formula & symmetry & system & method & remark & theoretical band gap [eV] & observed \\
\hline
SrS$_{3}$ (strontium trisulfide) & Aea2, #41 & - & DD-RSH-CAM & - & 2.69 & - \\
Ca$_{3}$SiO & Imma, #74 & - & rMGGAC & doubtful: the run may have ended in a false, metastable or unconverged electronic or spin state & 0.76 & band gap = 0.87 eV (powder, diffuse reflectance) \\
BaZnOSe & P3m1, #156 & cell parameters taken from BaZnOTe & HISS+SOC & - & 2.76 & - \\
Ti$_{3}$InC & Cmmm, #65 & - & HSEsol+SOC & - & 0.00 & - \\
SrHg & Pm-3m & - & HISS & - & 0.00 & - \\
Ta$_{4}$NbV$_{2}$ & Cmmm, #65 & - & PBEsol & - & 0.00 & - \\
VS$_{2}$ (vanadium disulfide) & R-3m, #166 & -1.6% equibiaxial strain in (0001) & HSE06+D3(BJ) & - & 0.00 & - \\
Ca$_{4}$SnAs$_{7}$ & Cm, #8 & - & r2SCAN & - & 0.00 & - \\
Al$_{4}$SnSb$_{2}$Te & I-42m, #121 & - & HSE06 & - & 1.65 & - \\
ordered Mg$_{0.5}$Cd$_{0.5}$S & P-4m2, #115 & -1.2% equibiaxial strain in (001) & B3LYP & - & 3.44 & - \\
elpasolite Cs$_{2}$KScCl$_{6}$ & - & - & HSE06 & - & 5.71 & - \\
Ru$_{4}$TiO$_{8}$ & C2/m, #12 & - & PBEsol+DMFT & - & 0.00 & - \\